First-principles data

When monoclinic Y2NbRu2 [C2/c] is calculated with r²SCAN, the density is 7.35 g/cm³, the energy above competing phases is 6 meV/atom, the cohesive energy is 5.79 eV/atom and the states at Fermi level is 0.73 per eV per atom.

We ran PBEsol on trigonal CaGe2S2 [P-3m1] and found that its volume is 24.1 Å³/atom.

When triclinic Na3Li2SrNbNiAs4 [P1] is calculated with r2SCAN+rVV10, the energy of formation is -0.75 eV/atom.

We ran r²SCAN on orthorhombic ZnZrN2 [Pna21] and found that its calculated band gap is 2.98 eV.

When RuPo2 [Pa-3] is calculated with r²SCAN, the energy of formation is -0.04 eV/atom.

We ran PBE0 on tetragonal Ba3Bi4O12 [P4/mmm] and found that its net moment is 0.00 μB/atom.

We ran r2SCAN+rVV10 on the (10-10) facet of trigonal Te3S [P3121] and found that its surface energy is 0.22 J/m2.

When monoclinic Ag2In2Te3S [C2] is calculated with r2SCAN+rVV10, the lattice thermal conductivity in its best direction at 300 K by the Boltzmann equation in r2SCAN is 0.93 W/(m K).

When rhombohedral Sn2Te5 [R-3m] is calculated with vdW-DF-cx, the volume is 31.6 Å³/atom.

When rock-salt LaO [Fm-3m] is calculated with Meep, on r2SCAN, the wire-grid extinction ratio at 248 nm is 2.4 dB and the wire-grid transmittance at 248 nm is 76 %.

We ran Meep, on r2SCAN with the gap of HSE06 on monoclinic DySb3Se6 [P21/m] (gap: HSE06, wavelength: 400, period: 110, width: 33, height: 164) and found that its wire-grid extinction ratio at 400 nm is 61.1 dB and its wire-grid transmittance at 400 nm is 58 %.

When monoclinic Ta2O5 [C2/c] (temperature: 300) is calculated with HSE06, the lattice thermal conductivity along c at 300 K by the Boltzmann equation in HSE06 is 3.00 W/(m K). Experimentally, Ta2O5 (phase not stated) has a thermal conductivity of 0.12 W/(m K) (cross-plane, 0.5-2.0 um sputtered film on silicon).

When triclinic LiCo(PO4)F [P-1] is calculated with r2SCAN+U, the bulk modulus is 92 GPa.

When trigonal SeS2 [P-3m1] is calculated with HSE06+D3, the electronic permittivity is 19.77, the lowest optical vibration at Γ is -141 cm⁻¹ and the highest vibration at Γ, with the longitudinal shift is 371 cm⁻¹.

We ran r2SCAN+rVV10 on Li2Mg12ScAlO16 [R-3m] and found that its density is 3.58 g/cm³, its energy above competing phases is 16 meV/atom and its cohesive energy is 5.50 eV/atom.

We ran PBEsol on tetragonal Nb3Mo2Ru2Ga2 [I4/mmm] and found that its shear modulus is 84 GPa and its Young's modulus is 224 GPa.

We ran PBEsol, with HSE06's band energies on tetragonal Zn2GeSiAs4 [I-4] (carriers: electrons) and found that its electron mobility from full matrix elements, along the best axis is 1800 cm²/(V s), its electron mobility in the basal plane, where the crystal is tetragonal, trigonal or hexagonal is 1600 cm²/(V s), its electron mobility along c, where the crystal is tetragonal, trigonal or hexagonal is 1800 cm²/(V s), its weighted electron mobility, the mobility times the density-of-states mass to the power 3/2 is 310 cm²/(V s), its momentum relaxation time of electrons is 190 fs and its size of the Seebeck coefficient with 10¹⁸ electrons per cm³, by that model is 310 μV/K.

We ran r2SCAN+rVV10, for the best-conducting or the mean polarisation on tetragonal Ta3N4 [I-4m2] (remark: above a zero of ε1 at 1.28 eV that is too damped to count) and found that its energy of the lowest plasmon for the best-conducting or the mean polarisation is 15.98 eV.

We ran r²SCAN on rhombohedral RuOs3Si4 [R3] and found that its volume is 13.4 Å³/atom.

When hexagonal Ta5As4Se [P-6m2] is calculated with PBEsol, the bulk modulus is 186 GPa.

We ran r²SCAN on the (010) surface of CdZn2Ge3As2P4 [Fdd2] and found that its ionization energy is 5.46 eV.

We ran r²SCAN on triclinic YCrMoO6 [P1] and found that its calculated band gap is 0.87 eV.

When cubic Ba8Sc3Sb5O24 [Pm-3m] is calculated with r²SCAN, the shear modulus is 91 GPa and the Young's modulus is 228 GPa.

When hexagonal V4CN3 [P-6m2] is calculated with r²SCAN, the volume is 8.7 Å³/atom.

We ran r²SCAN on the (11-20) surface of ReB [P-6m2] and found that its surface energy is 3.70 J/m2.

When LaTe3 [Cmcm] is calculated with r²SCAN, the calculated band gap is 0.00 eV. Experiment gives it a band gap of 0 eV (a metal, no gap).

We ran r²SCAN on Cd4SeS3 [I-42m] and found that its volume is 26.2 Å³/atom.

We ran HSE06 on trigonal Sc2O2S [P-3m1] and found that its energy of formation is -3.22 eV/atom. Experiment gives Sc2O2S (hexagonal, P63/mmc) a formation enthalpy of -1828 kJ/mol (298 K).

We ran HSE06 on r-BN and found that its calculated band gap is 5.44 eV. In experiments on BN (R3m), the optical gap is 5.95 eV (3-layer polytype, 8 K, micro-photoluminescence).

We ran HSE06 on TiO2 [P-31m] and found that its volume is 10.2 Å³/atom. Experiment gives TiO2 (P42/mnm) a volume of 10.41 Å³/atom (diffraction).

When monoclinic TbMgB5O10 [P21/c] is calculated with r²SCAN (remark: 4f levels left out), the calculated band gap is 6.88 eV.

When rhombohedral NiCu4Be7 [R-3m] is calculated with r²SCAN, the density is 5.68 g/cm³, the cohesive energy is 4.04 eV/atom and the states at Fermi level is 0.313 per eV per atom.